Calculations on Zr₃NbN₄ in P6̄m2 with DFT-PBE yield a computed energy band gap of 0.00 eV. Calculations on AgAl₃ in P4/mmm (-1% biaxial strain parallel to (001)) with DFT-PBE yield a unit-cell edge length a of 2.860 Å, a unit-cell parameter c of 8.056 Å, a mass density of 4.759 g cm⁻³, an average distance from each atom to its closest neighbor of 2.851 Å, a shortest center-to-vertex distance in the Al coordination polyhedron of 2.849 Å and a distance from Al to its farthest first-shell neighbor of 2.860 Å. With SevenNet-0 (machine-learned potential), we obtain for MnCr2O4 in F-43m (+1% biaxial strain in the (001) plane) a cell volume per atom of 11.4 A^3/atom. As measured, unstrained MnCr2O4 (Fd-3m) has a volume of 10.72 Å³/atom (diffraction). Calculations on Fe2CoPd5 in P4/mmm (+1.5% biaxial strain in the (100) plane) with BLYP yield a net magnetic moment μ of 1.21 μB/atom. With DFT-PBE, we obtain for InScAlN3 in Cm (on the lattice of InGaAlN3) an average distance from each atom to its closest neighbor of 1.955 Å and an average of the 4 shortest interatomic distances from the Sc site of 2.044 Å. Calculations on In₂SeS in P3m1 (P3m1 ordering, 33% unlike pairs) with PBE+D3(BJ) yield an E_f of -0.52 eV atom⁻¹. Calculations on trigonal Mg₃As₂ (+2% biaxial strain parallel to (101̄0)) with HSE06@PBE yield a computed minimum direct energy gap of 1.621 eV. In the lab, unstrained Mg3As2 (cubic, Ia-3) shows a band gap of 2.6 eV. Calculations on Ni₂InSn in Fm3̄m (-1% biaxial strain parallel to (001)) with vdW-DF-cx yield a near-Fermi-level density of states (DOS, window half-width ≈ 0.2 eV) of 0.317 states/eV per atom, an average band velocity magnitude at EF of 8.090 10⁵ m/s, a strain energy Es of 1.340 meV/atom and an average in-plane stress (σxx + σyy)/2 (tensile > 0) of -1.265 GPa. Calculations on a sheet of BiScSe2Te with revTPSS yield a conduction band minimum below the vacuum level of 5.04 eV. With mBJ, we obtain for Sn₂TiSiO₈ in I4̄m2 an electron effective mass m* of 0.60 m0. With MACE-MPA-0 (machine-learned potential), we obtain for cubic double perovskite Ba₂CaOsO₆ an E_f of -2.43 eV atom⁻¹. Calculations on PtNiSi₂ in Pmc2₁ (-2.25% biaxial strain parallel to (001)) with PET-OMat-S (machine-learned potential) yield a cell volume per atom of 13.4 A^3/atom. With MACE-MPA-0+D3(BJ) (machine-learned potential), we obtain for LuOI in P4/nmm (+2% biaxial strain parallel to (001)) a cell volume per atom of 22.4 A^3/atom. As measured, unstrained LuOI (P4/nmm) has a volume of 22.80 Å³/atom (293 K, diffraction). Calculations on a sheet of NbPtS4 (+2.4% biaxial strain in its plane) with GFN1-xTB (tight binding) yield a strain energy Es of 6.997 meV/atom and a mean normal membrane stress (tension positive) of 1.349 N/m. With DFT-PBE, we obtain for WNi₂Al in Fm3̄m a near-Fermi-level density of states (DOS, window half-width ≈ 0.2 eV) of 0.676 states/eV per atom and an average band velocity magnitude at EF of 3.753 10⁵ m/s. With DFT-PBE, we obtain for pyrochlore In₂Ge₂O₇ (uniaxially strained by +2.4% along [111]) a cell volume per atom of 11.0 A^3/atom. Experiment gives unstrained In2Ge2O7 (C2/m) a volume of 12.73 Å³/atom (300 K, diffraction).